Computed values

CuO [Fm-3m]; rVV10; density of states within about 0.4 eV of the Fermi level: 0.778 states/eV per atom; highest zone-centre vibration of the computed cell: 406.2 cm⁻¹
TaRuFe4 [F-43m]; DFT (PBEsol); density of states within about 0.2 eV of the Fermi level: 1.274 states/eV per atom; spin polarisation near the Fermi level: -3.97 %; shear modulus (Hill average): 126.7 GPa; Young's modulus (Hill average): 323.6 GPa; elastic constant C11: 377.0 GPa; elastic constant C12: 173.8 GPa
NbVPt3Zn [I4/mmm]; AM05 (remark: doubtful: it includes the strain energy of another functional's geometry); formation energy: -0.60 eV/atom
H6O2ICl [R3m], -1% biaxial strain in the (0001) plane; HSE06+D3; volume: 14.4 Å³/atom
Ti2Bi5S12 [C2/m]; hybrid DFT (HSE06); density of states within about 0.4 eV of the Fermi level: 0.373 states/eV per atom
Ti2Pt2GeSi [R3m]; DFT (r2SCAN); hole mass (harmonic mean over directions): 0.655 m_e
KTaO3 [Pm-3m], +2% uniaxial strain along [111]; PET-OMAD-S (machine-learned potential) (remark: without LO-TO splitting); highest zone-center phonon frequency: 529 cm-1; vs expt.: unstrained KTaO3 (Pm-3m): highest zone-centre phonon 546 cm⁻¹ (single crystal, 300 K, hyper-Raman scattering)
Sn3S [R-3c]; hybrid DFT (HSE06) (remark: without LO-TO splitting); highest zone-center phonon frequency: 148 cm-1
AlB2-type ZrB2 [P6/mmm], -1.6% uniaxial strain along [1-100]; DFT (r2SCAN); volume: 10.2 Å³/atom; vs expt.: unstrained ZrB2 (P6/mmm): volume 10.18 Å³/atom (diffraction)
V3C2N [Immm], +1.5% biaxial strain in the (001) plane, other dimensions held; MS-PBEl; density of states within about 0.2 eV of the Fermi level: 0.634 states/eV per atom
Sr3Li2Mg2P4 [P-3m1]; PET-OMAD-S (machine-learned potential); shear modulus (Hill average): 37.06 GPa; Young's modulus (Hill average): 88.53 GPa; elastic constant C11: 103.4 GPa; elastic constant C12: 25.64 GPa; elastic constant C13: 27.36 GPa; elastic constant C33: 72.11 GPa
ScCdAu4 [F-43m]; hybrid DFT (HSE06); bulk modulus: 119 GPa